Computed values

We ran GGA-PBEsol on cubic intermetallic Mn4Ir3PtSn4 (P-43m, cubic) (++−− spin pattern) and found that its mean distance to the nearest neighbour is 2.624 Å.
When trigonal ordered PbZnSe0.5Te1.5 (P3m1, trigonal) is calculated with r2SCAN+rVV10, the hole mass (harmonic mean over directions) is 0.398 m_e.
We ran r²SCAN on Cu and found that its volume is 11.5 Å³/atom. Measurements on it find a volume of 11.60 Å³/atom (diffraction).
We ran MACE-MPA-0 (machine-learned potential) on Zn2CrO4 (C2/c) and found that its shear modulus (Hill average) is 15.08 GPa, its Young's modulus (Hill average) is 41.25 GPa, its Poisson's ratio (Hill average) is 0.367, its longitudinal speed of sound in a polycrystal is 4.277 km/s, its transverse speed of sound in a polycrystal is 1.957 km/s and its elastic Debye temperature is 267.1 K.
When trigonal ordered AlP0.5Sb0.5 (P3m1, trigonal) (with the lattice vectors of Ga2PSb) is calculated with PET-MAD-S 1.6 (machine-learned potential), the elastic constant C44 is 29.06 GPa, the Poisson's ratio (Hill average) is 0.284, the longitudinal speed of sound in a polycrystal is 5.663 km/s, the transverse speed of sound in a polycrystal is 3.110 km/s and the elastic Debye temperature is 355.7 K.
We ran r²SCAN on orthorhombic intermetallic Ru4Ni2Pd3 (Immm, orthorhombic) and found that its density is 11.63 g/cm³, its mean distance to the nearest neighbour is 2.588 Å, its lattice constant a is 3.673 Å, its lattice constant b is 7.941 Å, its lattice constant c is 8.231 Å and its mean distance from the Ru site to its 12 nearest neighbours is 2.660 Å.
We ran PET-MAD-S 1.6 (machine-learned potential) on tetragonal intermetallic MgPd5Zn2 (I4/mmm, tetragonal) and found that its shear modulus (Hill average) is 45.97 GPa, its Young's modulus (Hill average) is 123.1 GPa, its elastic constant C11 is 188.5 GPa, its elastic constant C12 is 76.20 GPa, its elastic constant C13 is 118.6 GPa and its elastic constant C33 is 146.8 GPa.
When triclinic C4H12F4O2Se2Sn2 (P-1, triclinic) (-2.4% [100] uniaxial strain) is calculated with ωB97X, the computed smallest direct gap is 9.651 eV.